Simulation summary

In the lab, GeTe (R3m) shows an electronic permittivity of 36 (295 K). HSE06, on the structure from r²SCAN+D4 gives GeTe (Cmc21) an electronic permittivity in HSE06 of 13.50.

Boltzmann equation in PET-MAD, on a structure that the potential relaxed and DFT didn't gives LaB3O6 (C2/c) (temperature: 300) a share of the lattice thermal conductivity that is tunnelling between modes at 300 K by the Boltzmann equation in a learned potential of 10.10 %, a share of the heat-carrying phonons' scattering that is by four-phonon collisions at 300 K by the Boltzmann equation in a learned potential of 11.6 %, a free path beyond which half of the heat is carried at 300 K by the Boltzmann equation in a learned potential of 6.8 nm, a lattice thermal conductivity along a at 300 K by the Boltzmann equation in a learned potential of 5.83 W/(m K), a lattice thermal conductivity along b at 300 K by the Boltzmann equation in a learned potential of 2.22 W/(m K) and a lattice thermal conductivity along c at 300 K by the Boltzmann equation in a learned potential of 2.74 W/(m K).

r²SCAN predicts that TiWO5 (Cm) has a density of 5.62 g/cm³, an energy above competing phases of 97 meV/atom and a cohesive energy of 6.49 eV/atom.

r²SCAN predicts that GaAl3O6 (Pna21) has a lattice thermal conductivity in its best direction at 300 K by the Boltzmann equation in r2SCAN of 7.84 W/(m K).

r²SCAN gives Sc3CoGa2Al9 (P4/mmm) a volume of 16.4 Å³/atom.

r²SCAN predicts that Tl6Ti2O6S (C2/m) has a computed least direct gap of 2.06 eV.

HSE06 predicts that delafossite CuGaO2 (R-3m) (temperature: 300) has a lattice thermal conductivity in its best direction at 300 K by the Boltzmann equation in HSE06 of 44.54 W/(m K), a mean lattice thermal conductivity with one isotope of each element at 300 K by the Boltzmann equation in HSE06 of 31.46 W/(m K), a share of the heat-carrying phonons' scattering that is by four-phonon collisions at 300 K by the Boltzmann equation in HSE06 of 9.0 %, a free path beyond which half of the heat is carried at 300 K by the Boltzmann equation in HSE06 of 148.8 nm, a lattice thermal conductivity along a at 300 K by the Boltzmann equation in HSE06 of 24.13 W/(m K) and a lattice thermal conductivity along b at 300 K by the Boltzmann equation in HSE06 of 24.13 W/(m K).

r²SCAN+rVV10 predicts that Be2SiS4 (I-42m) has a density of 2.45 g/cm³ and a cohesive energy of 4.56 eV/atom.

r²SCAN+rVV10 gives In3AlN4 (Cm) a density of 6.31 g/cm³, an energy above competing phases of 66 meV/atom and a cohesive energy of 4.32 eV/atom.

Experimentally, TaMoN (P4/nmm) has a volume of 12.34 Å³/atom (diffraction). r²SCAN predicts that TaMoN (P4/nmm) has a volume of 12.4 Å³/atom.

G0W0@r²SCAN gives (C2H6)(CH4)(HCl)2(PCl2F) (P1) a computed least direct gap by G0W0, before the exciton of 8.56 eV.

r²SCAN gives Lu5Pb3Ge (C2/m) a shear modulus of 35 GPa and a Young's modulus of 90 GPa.

r²SCAN+rVV10 predicts that Na2AuAs (Cmcm) has a volume of 22.0 Å³/atom.

r²SCAN+rVV10 gives MgBe4S5 (P21) (temperature: 300) a lattice thermal conductivity in its best direction at 300 K by the Boltzmann equation in r2SCAN of 32.54 W/(m K), a mean lattice thermal conductivity with one isotope of each element at 300 K by the Boltzmann equation in r2SCAN of 29.67 W/(m K), a share of the heat-carrying phonons' scattering that is by four-phonon collisions at 300 K by the Boltzmann equation in r2SCAN of 4.2 %, a free path beyond which half of the heat is carried at 300 K by the Boltzmann equation in r2SCAN of 233.5 nm, a lattice thermal conductivity along a at 300 K by the Boltzmann equation in r2SCAN of 27.69 W/(m K) and a lattice thermal conductivity along b at 300 K by the Boltzmann equation in r2SCAN of 32.54 W/(m K).

r²SCAN gives 2H-NaTaS2 a volume of 17.7 Å³/atom.

r²SCAN gives the (311) surface of Cr3Al2Ge4 (Fdd2) a surface energy of 1.03 J/m2.